Computed values

formula	space group	case	measured	theory	volume per atom [Å3/atom]
Al1 As3 Ga3 Sb1	Pmm2	-	-	MACE-MPA-0 (machine-learned potential)	25.1
NaCl-type ZnTe	-	-	ZnTe (F-43m): volume = 28.08 Å³/atom (diffraction)	PBEsol	22.6
Bi1 Cu1 Hf1 S4	Imma	-	-	r²SCAN	22.1
As2 W1	P6422	-	-	LDA	15.8
Cu2 Pb1 Sb2 Sr1	P-3m1	-	-	PBEsol	24.5
Au1 Ga2 In1 La1	Imm2	-	-	MS0	21.8
Ga1 La2 Ru1 Sb1	P4/mmm	-	-	r²SCAN	28.2
Al3 As4 In1	Amm2	-	-	PBEsol	24.1
Cl2 Cs2 K2 O1	I4/mmm	-	-	HSE06	34.0
Br1 I2 K2 Na1	Immm	-	-	vdW-DF	40.1
Mg1 S1 Se1 Zn1	P4/mmm	-	-	MS-B86bl	18.6
Co5 Ni1	P4/mmm	-	-	r²SCAN	10.8
Ga1 La2 Te1	R-3m	-	-	PBEsol	31.3
As5 Ga1 In4	Imm2	-	-	PBEsol	27.0
Mg1 Pd2 Zr1	I4/mmm	-	-	EAM (force field)	18.3
eta-Ti3N2	-	at a pressure of 20 GPa	-	HSE12	10.1